r²SCAN run on SnGaH5 [Immm, orthorhombic] finished: heat of formation = 0.4 eV/atom
r2SCAN+D3(BJ) run on trigonal barium disilicide [P-3m1, trigonal], -0.75% (11-20) biaxial strain finished: density of states within about 0.2 eV of the Fermi energy = 0.296 states/eV per atom, Fermi velocity averaged over the Fermi surface = 5.885 10⁵ m/s
GGA-PBEsol run on W4Ge3Si5 [Cm, monoclinic], +1.2% (010) biaxial strain finished: calculated band gap = 0.0 eV
GGA-PBEsol run on Fe7Sn [I4/mmm, tetragonal], uniaxial [001] strain of -3%, laterally clamped finished: strain-induced change in total energy = 7.912 meV/atom, applied uniaxial stress (σ > 0 for tension) = -6.696 GPa
GGA-PBEsol run on YBO2Se [Cmc21, orthorhombic], +2.4% uniaxial strain parallel to [010] finished: calculated band gap = 2.4 eV; vs experimental value: unstrained YBO2Se (Cmc21): band gap 3.45 eV (optical)
HSE run on TaTiCo3Cu [R3m, rhombohedral], +2.4% uniaxial strain parallel to [0001] finished: calculated band gap = 0.0 eV
GGA-PBEsol run on Ti6VCrMn8 [I4/mmm, tetragonal] finished: density of states within about 0.4 eV of the Fermi energy = 0.910 states/eV per atom
PET-OMat-S (machine-learned potential) run on Cd3Hg2S4Se [I-4m2, tetragonal] finished: elastic constant C44 = 24.47 GPa, VRH Poisson's ratio = 0.349, longitudinal sound velocity v_l (polycrystalline) = 3.524 km s⁻¹, aggregate shear-wave velocity V_S = 1.696 km s⁻¹, elastic Debye temperature θ_D = 188.8 K